According to vdW-DF-cx, a neutral vacant hafnium site (site 4 of 4) in Hf4 S2 Se3 Te3 (P3m1) (36-atom cell, chemical potentials of the pure elements) (remark: doubtful: it includes the strain energy of another functional's geometry) has a formation enthalpy of 4.85 eV. At the PBE level, Hf1 La1 Na1 O6 Zr1 (I-4) (remark: doubtful: the cell and its end members may not have kept one structure) shows an alloy formation enthalpy from the I-42m parent compounds NaLaZr₂O₆ and NaLaHf₂O₆ of 0.218 meV atom⁻¹. According to PBE, a neutral vacant magnesium site in Ge1 Mg1 O4 Zn1 (I2₁2₁2₁) (28-atom cell, chemical potentials of the pure elements) has a formation enthalpy of 8.94 eV. At the LDA level, a sheet of CuSnO2 (P4mm) (2 layers) (remark: doubtful) shows a cleavage energy E_cl of 0.49 J/m². According to PBE, the (010) surface of FeB4 (Pnnm) (10.5 Å film) (remark: doubtful) has a WF of 5.77 eV. At the LAK level, an Al1 As1(110) slab (10.1 Å slab) shows an EA of 4.27 eV. In the lab, Al1 As1 (F-43m) shows an electron affinity of 3.5 eV (300 K). According to rev-vdW-DF2, a sheet of CoC2N2S2 (C2/m) (2 layers) has a WF of 4.82 eV. At the LDA level, an indium dopant on a tin site in Au5 Sn1 (R32) (1 out of 4) (remark: doubtful) shows a mean density of states in a window of roughly ±0.4 eV centred on E_F of 0.300 states/eV per atom. According to SevenNet-l3i5 (machine-learned potential), Al1 In3 O6 (R3) has a bulk modulus B_0 of 164 GPa. According to PBEsol, a slab cut parallel to the (010) plane of Nb1 Ta1 (thickness ≈ 14 Å, indexed as {110} in the underlying cubic cell) has a mean density of states in a window of roughly ±0.2 eV centred on E_F of 1.298 states/eV per atom. According to PBE, C8 Ge1 Si10 Sn1 (P1) has a mean interatomic distance between tin and its 3 nearest neighbouring atoms of 2.177 Å. According to r2SCAN, Cs1 Ge2 I6 K1 (R3m) has an average electron effective mass of 0.32 m_0. At the PBEsol level, an aluminum dopant on a silicon site (next to 4 C) in C1 Si1 (Pmma) (1 out of 16) shows a substitution energy E_sub of -0.03 eV. At the LDA level, a two-dimensional (2D) nanosheet of Hf1 Se2 Ta1 Te2 (Pm) (layer number N = 1) (remark: doubtful) shows a WF of 4.69 eV. At the PW91 level, the (11-20) surface of Si2CGe (P3m1) (6.9 Å film) shows an EA of 4.34 eV. At the r²SCAN+rVV10 level, monoclinic wolframite ScNbO₄ shows a calculated E_gap of 3.98 eV. When ScNbO4 (P2/c) is measured, the band gap is 4.8 eV (monoclinic wolframite-type, powder, UV-vis diffuse reflectance).